{"compound": "BaNiO2", "space_group": "Cmcm", "method": "DFT-r2SCAN", "lowest zone-centre optic mode frequency (negative when imaginary) [cm-1]": 37.40}
{"compound": "ordered Ga₀.₅Al₀.₅N", "space_group": "No. 160", "system": "+2% biaxial strain in (10-10), no Poisson relaxation", "method": "DFT-PBEsol", "lowest zone-centre optic mode frequency (negative when imaginary) [cm-1]": 113.2, "⟨ε_∞⟩": 5.380, "long-wavelength refractive index n_∞ averaged over polarisation directions": 2.320, "experiment": "Ga0.5Al0.5N (alloy, P63mc): electronic permittivity 4.4 (film, in the basal plane, infrared ellipsometry)"}
{"compound": "Sc₃CoAl₃Ga₂", "space_group": "No. 189", "method": "MACE-MPA-0 (machine-learned potential)", "lowest zone-centre optic mode frequency (negative when imaginary) [cm-1]": 131.0}
{"compound": "Rb2KAu3Bi2", "space_group": "R-3m", "system": "at 1 GPa", "method": "DFT-r2SCAN", "lowest zone-centre optic mode frequency (negative when imaginary) [cm-1]": 23.28, "⟨ε_∞⟩": 9.879, "long-wavelength refractive index n_∞ averaged over polarisation directions": 3.143}
{"compound": "HfRuRhGa", "space_group": "No. 216", "system": "+4.5% biaxial strain in (001), no Poisson relaxation", "method": "PET-OMat-S (machine-learned potential)", "lowest zone-centre optic mode frequency (negative when imaginary) [cm-1]": 129.7}
{"compound": "KCo₂P₂", "space_group": "No. 139", "method": "SevenNet-l3i5 (machine-learned potential)", "lowest zone-centre optic mode frequency (negative when imaginary) [cm-1]": 88.63}
{"compound": "Pt2AgIn", "space_group": "P4/mmm", "method": "optB86b-vdW", "lowest zone-centre optic mode frequency (negative when imaginary) [cm-1]": 90.29}
{"compound": "NiAgSn₈", "space_group": "No. 21", "method": "DFT-r2SCAN", "lowest zone-centre optic mode frequency (negative when imaginary) [cm-1]": 37.36}
{"compound": "BeZnS₂", "space_group": "No. 26", "method": "vdW-DF3-opt1", "lowest zone-centre optic mode frequency (negative when imaginary) [cm-1]": 79.75}
{"compound": "CoNiGa₂", "space_group": "No. 123", "method": "DFT-r2SCAN", "lowest zone-centre optic mode frequency (negative when imaginary) [cm-1]": 126.1}
{"compound": "Hf₂Ta₃Pt", "space_group": "No. 166", "method": "PET-OMat-S (machine-learned potential)", "lowest zone-centre optic mode frequency (negative when imaginary) [cm-1]": 65.24}
{"compound": "GeO₂", "space_group": "No. 164", "method": "rev-vdW-DF2", "lowest zone-centre optic mode frequency (negative when imaginary) [cm-1]": 414.2}